Cl6LiNaPb2 [R3, no. 146] (same cell size and shape as NaLiSn2Cl6) was studied in DD-RSH-CAM, where its computed E_g equals 5.8 eV.
In experiments on GaS (3-layer polytype, R-3m), the band gap is 2.55 eV (film, room-temperature photoluminescence). GaS [R-3m] (-2% biaxial strain in the (10-10) plane) was studied in TASK, where its computed E_g equals 2.6 eV.